optB86b-vdW gives a neutral Te antisite on the Au site in AuK5O2Te in No. 123 (36 atoms per supercell) a total spin moment per cell of 0.990 μ_B and a highest spin moment of any atom of 0.192 μ_B.

DFT (PBEsol) gives CaAgO2 in C2/m a θD from the mean sound velocity of 401.9 K.

HSE06 hybrid DFT gives AsSbSiZn in No. 24 a mass per unit volume of 4.907 g/cc, a mean NN distance of 2.467 Å, a lattice constant a of 5.826 Å, a b lattice parameter of 5.889 Å, a lattice constant c of 11.45 Å and an average distance between Zn and its 4 nearest neighbours of 2.563 Å.

r2SCAN meta-GGA gives a neutral Nb-on-Hf antisite (site 1 of 3) in Hf3NbC2Si2 in P3m1 (32-atom cell) a D(E) averaged from about 0.4 eV below to about 0.4 eV above EF of 0.375 states/eV per atom.

DFT-LDA predicts that a slab model of the (001) surface of nickel silicide NiSi (~8 Å thick, outermost Ni replaced by Pt) has a calculated band-gap energy of 0.00 eV.

r2SCAN meta-GGA gives the (110) surface of Sr2Sn2Bi in Cmmm (8.7 Å film) a calculated band-gap energy of 0.00 eV.

HSE06 hybrid DFT gives a Se substitutional on P (next to 4 Al) in Al3In3N4P2 in No. 1 (1 in every 4 substituted) a calculated ε(lowest unoccupied) − ε(highest occupied) of 0.000 eV.

HSE06 hybrid DFT gives the (100) surface of MgNiSi in P4/nmm (7.7 Å film) a calculated band-gap energy of 0.00 eV.

HSE06 hybrid DFT predicts that OS5W2 in No. 12 (remark: doubtful: it relaxed to a cell whose proportions differ from the given one's by over 8%) has a mean atomic volume of 28.9 Å³/atom.

PET-MAD-S 1.6 (machine-learned potential) predicts that the calcium gold germanide Ca2AuGe2 in No. 12 (remark: without LO-TO splitting) has a highest-frequency Γ mode without LO–TO splitting of 220 cm-1.

r2SCAN meta-GGA gives a Sn substitutional on Ge (next to 2 Co and 4 Fe) in iron cobalt germanide Fe5CoGe6 in No. 10 (1 in every 12 substituted) (remark: doubtful: the cells may be in different spin or electronic states, so their differences needn't come from the stated change) a substitution energy E_sub of 0.12 eV.

DFT (PBEsol) gives a neutral O vacancy (3-fold site) in a sheet of AgSeO3 (20-atom cell) (remark: doubtful) an electron work function of 5.78 eV.

As measured, CaPtGe (Pnma) has a volume of 19.59 Å³/atom (diffraction). r2SCAN meta-GGA gives the calcium platinum germanide CaPtGe in No. 189 a mean atomic volume of 19.5 Å³/atom.

N12-SX gives the (100) surface plane of Al2As4In3P in No. 44 (thickness t = 4.1 Å) a calculated minimum direct band gap of 2.568 eV.

HSE12s gives the (010) surface plane of yttrium carbide Y3C in No. 71 (thickness t = 5.0 Å) (remark: doubtful: it includes the strain energy of another functional's geometry) a surface energy γ of 0.83 J m⁻².

r2SCAN meta-GGA gives SbSc2Te in No. 123 a mean atomic volume of 25.4 Å³/atom.

DFT (PBEsol) gives the neutral Ga vacancy (site 1 of 2) in indium gallium aluminum arsenide InGa2AlAs4 in No. 25 (32 atoms per supercell) (remark: doubtful) a calculated largest spacing between adjacent energy levels near the Fermi level of 0.337 eV.

TASK predicts that the zinc carbide ZnC in No. 194 has a D(E) averaged from about 0.4 eV below to about 0.4 eV above EF of 0.125 states/eV per atom.

MGGAC predicts that a neutral F vacancy in K2PdF6 in P-3m1 (27-atom cell) has a total spin moment per cell of 0.998 μ_B and a highest spin moment of any atom of 0.723 μ_B.

MACE-MPA-0 (machine-learned potential) gives a C substitutional on O (site 1 of 5) in triclinic CaGe2O5 (1 in every 20 substituted) (remark: doubtful) a substitution energy E_sub of 7.29 eV.

r2SCAN meta-GGA gives the (100) surface plane of La-Ir-Pt compound La3IrPt2 in No. 12 (thickness t = 6.9 Å) an electron work function of 3.23 eV.

DFT-LDA predicts that the indium gallium nitride In2GaN3 in No. 157 has a calculated largest spacing between adjacent energy levels near the Fermi level of 0.245 eV and a calculated ε(lowest unoccupied) − ε(highest occupied) of 0.245 eV.

r2SCAN+SOC predicts that HfTi2C2 in R-3m has a calculated band-gap energy of 0.00 eV.

PET-OMAD-S+D3(BJ) (machine-learned potential) gives the rubidium potassium chloride RbKCl2 in No. 225 a mean atomic volume of 26.1 Å³/atom.

r2SCAN meta-GGA gives the (100) surface plane of Ta-Mo compound Ta3Mo5 in No. 139 (thickness t = 6.7 Å) an electron work function of 4.71 eV.

vdW-DF-cx+U predicts that an O substitutional on B in nickel boride NiB in No. 63 (dopant: O, 12.5%) has a D(E) averaged from about 0.4 eV below to about 0.4 eV above EF of 0.312 states/eV per atom.

HSE12 predicts that the (101) surface plane of scandium bismuth oxide Sc2BiO2 in No. 139 (thickness t = 7.0 Å) (remark: doubtful: the k-mesh, or the interpolation on it, may be too coarse) has an electron work function of 2.97 eV.

DFT (PBEsol) gives the (001) surface of KCl3 in P-1 (7.6 Å film) an E_vac − E_VBM of 7.13 eV.

HSE06 hybrid DFT gives the (010) surface plane of Mg-Sc-Sn compound Mg2ScSn3 in No. 65 (thickness t = 7.1 Å) (remark: doubtful: it includes the strain energy of another functional's geometry) a surface energy γ of 0.45 J m⁻².

HSE06 hybrid DFT predicts that CLa6O5 in No. 12 has a D(E) averaged from about 0.4 eV below to about 0.4 eV above EF of 0.298 states/eV per atom.

HSE06 hybrid DFT gives the (100) surface plane of molybdenum cobalt phosphide MoCoP in No. 62 (thickness t = 5.7 Å) a calculated band-gap energy of 0.00 eV.

DFT (PBEsol) gives the (100) surface plane of magnesium iridium phosphide MgIrP in No. 62 (thickness t = 6.4 Å) a surface energy γ of 1.34 J m⁻².